formula	space group	case	experiment	theory	remark	result
Al4AsPSb2	P1, No. 1	-	-	DFT-LDA	doubtful	hole effective mass m_h* harmonically averaged over directions 0.363 mₑ
Pb3ZrTi2O9	Cmmm, No. 65	at 6 GPa	-	DFT (PBEsol)	-	hole effective mass m_h* harmonically averaged over directions 0.436 mₑ
half-Heusler MnPtSn	F-43m, No. 216	-1% biaxial strain in the (111) plane	unstrained MnPtSn (F-43m): volume = 20.47 Å³/atom (diffraction)	SevenNet-0 (machine-learned potential)	-	mean atomic volume 20.0 Å³/atom
In2PbP2	Cmcm, No. 63	-0.8% uniaxial strain along [100]	-	PET-OMat-S (machine-learned potential)	-	mean atomic volume 25.7 Å³/atom
CaMnO3	Pm-3m	at 5 GPa	-	r2SCAN meta-GGA	-	length of lattice vector a 3.699 Å; density ρ 4.694 g/cm3; average distance from each atom to its closest neighbor 2.002 Å; minimum distance from Mn to its nearest neighbors 1.849 Å; longest Mn–neighbour distance in the first coordination sphere 1.849 Å; relative volume change -2.304 %
InAl2P3	R3, No. 146	on the lattice of InGa2P3	-	DFT (PBE)	-	average distance from each atom to its closest neighbor 2.413 Å; mean bond length between the Al site and its 4 nearest neighbours 2.406 Å
AuPb2Sn2	Aea2, No. 41	-	-	DFT (PBE)	-	heat of formation -0.06 eV/atom
Ge4SeTe3	P4/mmm	-	-	MACE-MPA-0 (machine-learned potential)	-	mean atomic volume 26.0 Å³/atom
rock-salt tin selenide	-	-	a = 5.99 Å (NaCl type, 298 K); SnSe (Pnma): density = 6.179 g/cm³	DFT (PBEsol)	-	density ρ 6.227 g/cm3; average distance from each atom to its closest neighbor 2.976 Å; length of lattice vector a 5.952 Å; mean bond length between the Sn site and its 6 nearest neighbours 2.976 Å
TiVO4	Cmmm	on the lattice of TiNbO4	-	DFT (PBEsol)	-	average distance from each atom to its closest neighbor 1.956 Å; mean bond length between the V site and its 6 nearest neighbours 1.975 Å
CuPt-ordered AlGaAs2	R3m, No. 160	-	-	PET-OMat-S (machine-learned potential)	-	polycrystalline shear modulus in the Voigt-Reuss-Hill approximation 39.63 GPa; isotropic Young's modulus in the Voigt–Reuss–Hill (VRH) scheme 98.29 GPa; relative energy E_rel (reference: Pmn21 structure) -4.25 meV atom⁻¹
Cd2SnSe2Te	P3m1	at 1.5 GPa	-	DFT (PBEsol)	-	near-Fermi-level density of states (DOS, window half-width ≈ 0.2 eV) 0.126 states/eV per atom